* SnSi₅Ge₆ (Pm): DFT-r2SCAN length of lattice vector a 6.914 Å, b 3.985 Å, c lattice constant 9.761 Å
* NiAl₅ (C2/m), substitutional Ge impurity at the Al site (site 1 of 3), 3.33% Ge doping, in-plane biaxial strain of +4.5%, (001) orientation (pseudocubic {111}): DFT-PBEsol length of lattice vector a 4.927 Å, b 8.696 Å, c lattice constant 4.579 Å, doped-site bond distance d_avg, averaged over the 12 nearest neighbours 2.842 Å, volumetric strain based on volume per atom -0.248 %
* Sr₂NI (R-3m): DFT-PBEsol length of lattice vector a 3.958 Å, c lattice constant 23.03 Å, density 5.040 g cm⁻³, mean nearest-neighbour distance 2.828 Å, minimum atomic pair distance r_min 2.634 Å [observed: a = 4.01 Å (powder diffraction)]
* Au₃AgIn (P3m1): DFT-PBEsol length of lattice vector a 4.514 Å, c lattice constant 5.605 Å
* Si₃Sb₄ (I-43d): DFT-PBE length of lattice vector a 9.144 Å
* In₃Ga₃Sb₂As₄ (Cm): DFT-r2SCAN length of lattice vector a 7.397 Å, b 12.81 Å, c lattice constant 7.423 Å, density 5.489 g cm⁻³, mean nearest-neighbour distance 2.547 Å, β (conventional cell) 109.4 °
* lautite (CuAsS): DFT-PBE length of lattice vector a 11.44 Å, b 3.828 Å, c lattice constant 5.468 Å, density 4.730 g cm⁻³, mean nearest-neighbour distance 2.300 Å, minimum atomic pair distance r_min 2.296 Å [observed: a = 11.356, b = 3.754, c = 5.453 Å (diffraction, on the paper's own axes); CuAsS (lautite, Pna21): density 4.9 g/cm³ (measured)]
* SiGe (R-3m), -1% biaxial strain in the (0001) plane ({111} of the parent cubic lattice): DFT-PBEsol length of lattice vector a 3.893 Å, c lattice constant 19.31 Å
* Sr5ZrTi4O15 (R-3m): DFT-PBE length of lattice vector a 5.623 Å, c lattice constant 34.53 Å
* MgZn₂S₃ (Cm): DFT-PBE length of lattice vector a 6.767 Å, b 3.907 Å, c lattice constant 19.31 Å
* NiPS₃ (C2/m), substitutional Cl impurity at the S site (site 1 of 2), 1/18 substitution: PBE+D3(BJ) length of lattice vector a 5.773 Å, b 9.990 Å, c lattice constant 6.543 Å, average nearest-neighbor distance at the doped site 2.034 Å, volumetric strain based on volume per atom 1.795 %
* ilmenite NiTiO₃ (R-3): DFT-PBE length of lattice vector a 5.066 Å, c lattice constant 13.82 Å [observed: a = 5.031, c = 13.788 Å (ilmenite, 298 K)]
* NaPF₆ (R-3): DFT-PBEsol length of lattice vector a 5.172 Å, c lattice constant 13.76 Å
* NbW₂ (Fmmm): DFT-PBE length of lattice vector a 3.209 Å, b 4.551 Å, c lattice constant 13.70 Å, density 15.29 g cm⁻³, mean nearest-neighbour distance 2.750 Å, minimum atomic pair distance r_min 2.733 Å
* NbRu2Al (Fm-3m): DFT-PBEsol length of lattice vector a 6.123 Å, density 9.316 g cm⁻³, mean nearest-neighbour distance 2.652 Å, minimum atomic pair distance r_min 2.652 Å [observed: a = 6.15 Å (295 K, powder X-ray diffraction)]
* AlTaO4 (P2/c): DFT-PBEsol length of lattice vector a 4.530 Å, b 5.456 Å, c lattice constant 4.888 Å, density 7.478 g cm⁻³, mean nearest-neighbour distance 1.901 Å, β (conventional cell) 91.41 ° [observed: AlTaO4 (alumotantite, Pbcn): density 7.47 g/cm³]